GaAl7P8 (space group R3m)
functional: PBEsol
E_form: -0.6 eV per atom

ordered SnS1.5Se0.5 (space group P3m1), (0001) biaxial strain, ε = -1%
functional: LDA
theoretical Eg (direct): 1.103 eV

FeS (iron(II) sulfide) (space group Fm-3m)
functional: PBE
remark: not the ground state; doubtful
atomic volume: 15 Å³/atom
observed: FeS (P-62c): volume = 15.08 Å³/atom (294 K, diffraction)

WSeTe, sheet, +1.2% biaxial strain in its plane
functional: PBEsol
CBM depth below vacuum: 3.7 eV